Calculated properties

Zn₄ScAlO₇ in #194 by r²SCAN => cell volume per atom 11.3 Å3/atom
LaMnO₃ (lanthanum manganese oxide) in #148 by GGA-PBEsol (remark: not the ground state) => cell volume per atom 11.6 Å3/atom [experimental value: LaMnO3 (Pnma): volume 12.12 Å³/atom (diffraction)]
Ag7AuIn2Sb in Cm by MACE-MPA-0 (machine-learned potential) => bulk modulus K 72 GPa
MgPd5Ga2 in I4/mmm, on the lattice of MgPd5Cd2 by PET-MAD-S 1.6 (machine-learned potential) => bulk modulus K 85 GPa
MoGe₃S₄Se₄ in #156 by DFT-LDA => DOS within ~0.4 eV of EF 0.392 states/eV per atom
NaHg2GaS4 in I-42m, +1.5% biaxial strain in the (001) plane by DFT-LDA => theoretical E_gap 0.73 eV
Ba2FeIr4Ge3 in P-4m2 by r²SCAN => DOS within ~0.2 eV of EF 0.460 states/eV per atom, spin polarization near EF -20.77 %, largest local spin magnetic moment μ_spin 3.304 μ_B
NaLiTa2O6 in R3, R3 order with 100% unlike pairs by HSE => length of lattice vector a 5.342 Å, unit-cell parameter c 13.76 Å, density ρ 7.149 g/cm^3, ⟨dNN⟩ 1.978 Å